Simulation summary

## HfPtSi2 (Pmc21)
r2SCAN meta-GGA results
calculated band-gap energy: 0.00 eV

## zinc-blende aluminium antimonide(110), 8.8 Å film
r2SCAN meta-GGA results
calculated band-gap energy: 1.03 eV
experimental value: bulk AlSb (sphalerite, F-43m): band gap 1.58 eV (300 K, indirect)

## cubic BZO
r2SCAN meta-GGA results
calculated band-gap energy: 3.73 eV
experimental value: band gap 4.74 eV (cubic perovskite, UV-visible transmittance)

## BN (P-6m2), sheet, 1 layer
r2SCAN meta-GGA results
calculated band-gap energy: 5.26 eV
experimental value: BN (P-6m2): optical gap 6.1 eV (film, 1 layer, 10 K, deep-UV reflectance and photoluminescence)